monoclinic Ga$_3$AlPAs$_3$ in Cm, monoclinic, (010) slab, film thickness 4.0 Å; r²SCAN; electron affinity: 3.62 eV
monoclinic SnPtSe$_4$ in P2$_1$/m, monoclinic, two-dimensional structure, layer number N = 1; DFT-LDA; electron affinity: 4.65 eV
trigonal In$_2$AlAs$_3$ in P3m1, trigonal, (11-20) slab, film thickness 4.3 Å; revPBE; electron affinity: 3.47 eV
orthorhombic Si$_5$CGe$_4$ in Imm2, orthorhombic, (100) slab, film thickness 3.7 Å; GGA-PBE; electron affinity: 4.26 eV
alpha-cristobalite silica in P4$_1$2$_1$2, tetragonal, (001) slab, film thickness 8.6 Å; DFT-LDA; electron affinity: 4.53 eV [observed: SiO2 (amorphous): electron affinity 0.9 eV (298 K)]
hexagonal InS (indium monosulfide) in P6$_3$/mmc, hexagonal, two-dimensional structure, layer number N = 1; PBE+D3(BJ)+SOC; electron affinity: 4.56 eV
rhombohedral GeSiCSn in R3m, rhombohedral, (11-20) slab, film thickness 7.5 Å; GGA-PBEsol; electron affinity: 4.42 eV
orthorhombic Si$_2$N$_2$O (disilicon dinitride oxide) in Cmc2$_1$, orthorhombic, (110) slab, film thickness 4.7 Å; GGA-PBE; electron affinity: 3.47 eV
rhombohedral Ga$_2$GeTe in R3m, rhombohedral, (11-20) slab, film thickness 8.3 Å; GGA-PBE; electron affinity: 4.02 eV
zinc metagermanate ilmenite, (11-20) slab, film thickness 7.6 Å; GGA-PBE; electron affinity: 5.50 eV
monoclinic Ge$_2$SiP$_3$ in Cm, monoclinic, two-dimensional structure, layer number N = 1; HSE06@PBE; electron affinity: 3.56 eV
MgHgSe2 in P3m1, (11-20) surface, 4.3 Å film; WC; electron affinity: 3.70 eV
CsCl-type rubidium bromide, (110) slab, film thickness 11.5 Å; HSE; electron affinity: 1.24 eV
orthorhombic Mg$_2$SnO$_4$ (magnesium orthostannate) in Pbam, orthorhombic, (010) slab, film thickness 14.7 Å; HSE06@PBE; electron affinity: 3.31 eV
CuGaAsCl in Cc, (010) surface, 3.9 Å film; PBE+D4; electron affinity: 3.34 eV
delafossite copper indium oxide in R-3m, rhombohedral, (11-20) slab, film thickness 6.7 Å; GGA-PBE; electron affinity: 4.48 eV
hexagonal ordered GaTe$_{0.5}$Se$_{0.5}$ in P6$_3$mc, hexagonal, two-dimensional structure, 4 layers thick; DFT-LDA (remark: doubtful); electron affinity: 5.35 eV
half-Heusler ScNiSb, (110) slab, film thickness 4.3 Å; r²SCAN; electron affinity: 3.40 eV
HfTiO4 in Pmn21, (100) surface, 3.9 Å film; GGA-PBE; electron affinity: 3.41 eV
hexagonal CsLuS$_2$ in P6$_3$/mmc, hexagonal, (11-20) slab, film thickness 3.9 Å; HSE06@PBE; electron affinity: 1.74 eV
monoclinic ordered Mo$_{0.5}$W$_{0.5}$Te$_2$ in C2/m, monoclinic, two-dimensional structure, 4 layers thick; rVV10; electron affinity: 4.00 eV
O1-NiO2 in P-3m1, sheet, 2 layers; HSE; electron affinity: 6.94 eV
zinc-blende GaP in F-43m, (110) surface, 21.1 Å film; DFT-LDA; electron affinity: 4.46 eV [observed: electron affinity 3.45 eV (single crystal, (110) face, cleaved surface, approximate preliminary value, photoemission)]
tetragonal Sr$_2$ZrTiO$_6$ in I4/m, tetragonal, (100) slab, film thickness 11.4 Å; GGA-PBE; electron affinity: 3.05 eV
orthorhombic Pb$_3$SnO$_4$ in Pmm2, orthorhombic, two-dimensional structure, layer number N = 1; HSE06@PBE (remark: doubtful); electron affinity: 2.29 eV
ZnSe (zinc selenide), (110) slab, film thickness 10.0 Å; GGA-PBE; electron affinity: 3.62 eV [observed: electron affinity 4.12 eV ((110) face, photoemission ionisation energy minus band gap)]
MgZnSe2 in P3m1, (11-20) surface, 6.1 Å film; GGA-PBEsol; electron affinity: 3.48 eV
trigonal Sc$_2$CSe in P3m1, trigonal, (11-20) slab, film thickness 5.7 Å; GGA-PBE; electron affinity: 2.72 eV
tetragonal PbSn$_3$O$_4$ in P4mm, tetragonal, two-dimensional structure, 3 layers thick; PBE+D3(BJ) (remark: doubtful); electron affinity: 2.67 eV
monoclinic FePdSi$_2$ in P2$_1$, monoclinic, (001) slab, film thickness 4.7 Å; GGA-PBE (remark: doubtful); electron affinity: 4.56 eV
Pb2SeTe in R-3m, (11-20) surface, 8.9 Å film; GGA-PBE; electron affinity: 3.75 eV
orthorhombic ZrO$_2$ (zirconia) in Pnma, orthorhombic, (010) slab, film thickness 6.8 Å; GGA-PBEsol; electron affinity: 2.27 eV [observed: ZrO2 (phase not stated): electron affinity 2.07 eV]